DFT results

| Formula | Space group | System | Functional | Remark | Result | observed |
|---|---|---|---|---|---|---|
| WMoC(100) | I$\bar{4}$m2 | slab thickness = 4.3 Å | DFT-r2SCAN | - | density of states N(E) averaged over approximately E$_F$ ± 0.2 eV 0.509 states/eV per atom | - |
| SrZrNi$_4$P$_4$ | C2/m | neutral Ni-on-P antisite defect (site 1 of 2), 30-atom supercell | DFT-PBEsol | - | average outward movement of the atoms coordinating the defect site 0.072 Å; maximum change in position of a host atom 0.132 Å | - |
| BiSbTe$_3$ | P2/m | nanosheet, 1-layer | PBE+D3 | - | CBM effective mass 0.10 m0 | - |
| B2 CoFe(110) | - | slab thickness = 7.9 Å | MACE-MPA-0 (machine-learned potential) | - | E$_{surf}$ 2.4 J/m^2 | - |
| CeTe | Fm-3m | - | SevenNet-0 (machine-learned potential) | - | average volume per atom 32 Å3/atom | volume 31.95 Å³/atom (diffraction) |
| HfZr$_2$N$_3$(001) | I4/mmm | slab thickness = 20.4 Å | DFT-PBE | - | work function Φ 2.1 eV | - |
| AgCu$_8$N$_3$ | C2/m | - | DFT-PBEsol | - | a 10.60 Å; b lattice parameter 7.986 Å; c 8.370 Å | - |
| hafnium silicon telluride | P4/nmm | I substituting for Te, on 1 of 8 sublattice sites | r2SCAN+rVV10 | - | density of states N(E) averaged over approximately E$_F$ ± 0.4 eV 0.223 states/eV per atom | - |
| CoNiSi$_2$(100) | P2$_1$ | slab thickness = 8.8 Å | DFT-PBEsol | - | average nearest-neighbor distance 2.248 Å; slab thickness between the outermost nuclei 7.832 Å; shortest interatomic contact 2.192 Å | - |
| Ga4AlP2As3 | I-4m2 | (100) surface, 3.9 Å film | DFT (LDA) | - | computed energy gap 1.7 eV | - |
| MgZnAl$_4$O$_8$ | F$\bar{4}$3m | - | DFT-PBE | doubtful | reciprocal of the direction-averaged inverse hole effective mass 1.091 m0 | - |
| Ti$_2$SiGe | Pmmm | In substituting for Ge, on 1 of 8 sublattice sites | DFT-PBE | doubtful: it includes the strain energy of another functional's geometry | substitution energy E$_{sub}$ 1.2 eV | - |
| chalcopyrite CuInSe2 | I-42d | (110) surface, 4.2 Å film | AM05 | doubtful: it includes the strain energy of another functional's geometry | E$_{surf}$ 0.3 J/m^2 | - |
| PtNi$_3$Al$_4$ | R3 | Ga substituting for Al (next to 6 Al, 6 Ni and 1 Pt), 12.5% Ga doping | DFT-PBEsol | doubtful | density of states N(E) averaged over approximately E$_F$ ± 0.4 eV 0.264 states/eV per atom | - |
| CdZn$_3$O$_4$(11$\bar{2}$0) | P3m1 | slab thickness = 5.0 Å | PBEsol+D3 | - | CBM depth below vacuum 4.2 eV | - |
| LAO(100) | I4/mcm | slab thickness = 5.4 Å | DFT (LDA) | - | CBM depth below vacuum 2.4 eV | - |
| YCuCoP$_2$ | I$\bar{4}$m2 | - | DFT-PBE | - | elastic tensor component C$_{33}$ 206.5 GPa; elastic tensor component C$_{44}$ 88.42 GPa | - |
| MgZnO$_2$(11$\bar{2}$0) | P$\bar{6}$m2 | slab thickness = 7.0 Å | DFT-PBEsol | - | E$_{surf}$ 1.2 J/m^2 | - |
| zinc telluride(110) | F$\bar{4}$3m | slab thickness = 15.3 Å | HSE06@PBE | - | CBM depth below vacuum 3.4 eV | ZnTe (cubic, F-43m): electron affinity 3.5 eV |
| NbWMo$_2$S$_8$ | Pmm2 | - | GFN1-xTB (tight binding) | - | density of states N(E) averaged over approximately E$_F$ ± 0.4 eV 0.294 states/eV per atom | - |
| cinnabar cadmium telluride | P3$_1$21 | Mn substituting for Cd, 8.33% Mn doping | DFT-PBEsol | - | a 4.502 Å; c 10.25 Å; ⟨d⟩ from the doped site to its 4 NNs 2.716 Å; change in average atomic volume -1.166 % | - |
| bcc elemental mercury(001) | - | slab thickness = 5.7 Å | WC | - | CBM depth below vacuum 4.6 eV | - |
| Ti$_4$N$_4$SO | Cm | - | DFT-r2SCAN | - | CBM effective mass 1.00 m0 | - |
| GeTi$_2$O$_6$(001) | C2 | slab thickness = 11.9 Å | DFT-PBEsol | - | average nearest-neighbor distance 1.737 Å; slab thickness between the outermost nuclei 11.46 Å; shortest interatomic contact 1.637 Å | - |